We ran DFT (r2SCAN) on hexagonal Y3Rh2ZnIn3 in No. 189 and found that its ΔEf is -0.74 eV/atom.

We ran BEEF-vdW on trigonal InGa3Tl4Se8 in No. 156 (with the lattice vectors of InGa3Al4Se8) and found that its theoretical lowest direct bandgap is 0.276 eV.

When trigonal Hf2TiW3C2 in No. 156 is calculated with OFR2, the ΔEf is -0.13 eV/atom.

We ran hybrid DFT (HSE06) on monoclinic FePt2Mn6 in No. 12 (with the lattice vectors of FePt2Ni6) and found that its theoretical energy band gap is 0.00 eV.

We ran DFT (r2SCAN) on rhombohedral In3ScO6 in No. 148 (+5.4% shear deformation between [11-20] and [0001]) and found that its ΔE vs. the undeformed cell is 8.024 meV per atom and its shear stress σs is 3.646 GPa.

When tetragonal Tl2SeCl4Br2 in No. 139 (biaxially strained by +3% in the (001) plane) is calculated with DFT (r2SCAN), the ΔE vs. the undeformed cell is 3.372 meV per atom and the ⟨σ∥⟩ (tension positive) is 0.634 GPa.

When Ba2Zn2GeSn in P-6m2 (+3% uniaxial strain along [0001]) is calculated with SevenNet-l3i5 (machine-learned potential), the ΔE vs. the undeformed cell is 2.464 meV per atom and the axial stress under uniaxial loading (tensile positive) is 0.881 GPa.

We ran DFT (PBEsol) on cubic AgTlRuF6 in No. 216 and found that its ΔEf is -1.53 eV/atom.

When orthorhombic GaSCl in No. 38 (biaxially strained by +1.5% in the (001) plane) is calculated with DFT (LDA) (remark: doubtful: it relaxed to a cell whose proportions differ from the given one's by over 8%), the theoretical lowest direct bandgap is 2.146 eV.

When Lu3FeO6 in Cmc21 (on the lattice of La3FeO6) is calculated with DFT (r2SCAN), the spectral reflectance at 589 nm is 13.09 %, the optical constant n at 589 nm is 2.134, the imaginary refractive index (589 nm) is 0.000, the optical constant n at 193 nm is 2.276 and the imaginary refractive index (193 nm) is 0.702.

When cubic CoMn7 in No. 225 is calculated with SevenNet-0 (machine-learned potential) (remark: not the ground state), the bulk elastic modulus is 261 GPa.

We ran SCAN0 on Na2ZnSiTe4 in I-4 and found that its atomic volume is 32.2 Å³ per atom.

When orthorhombic Ge3Sn2SeTe4 in No. 44 (biaxially strained by +1% in the (001) plane) is calculated with SOGGA, the atomic volume is 27.0 Å³ per atom.

We ran DFT (PBEsol) on cubic FeZn6 in No. 225 (biaxially strained by +3% in the (111) plane) and found that its electronic DOS in a window of about ±0.2 eV centered on the Fermi energy is 0.286 states/eV per atom, its spin polarisation in the vicinity of the Fermi level is 38.14 %, its largest atomic spin magnetic moment is 1.446 μ_B, its MAE (positive for easy axis) is 0.002 meV per atom, its MCA energy density (+ easy axis, − easy plane) is 0.020 MJ/m³ and its element-resolved orbital moment for the most magnetic element is 0.036 μ_B.

When tetragonal Sc4ZrAg in No. 123 is calculated with hybrid DFT (HSE06) (remark: without LO-TO splitting), the maximum zone-center phonon frequency (no LO-TO splitting) is 193 1/cm.

In the lab, unstrained TaO2 (I41/a) shows a volume of 11.31 Å³/atom (diffraction). We ran PET-MAD-S 1.6 (machine-learned potential) on rutile TaO2 in P42/mnm (-1.2% biaxial strain in the (110) plane) and found that its atomic volume is 11.5 Å³ per atom.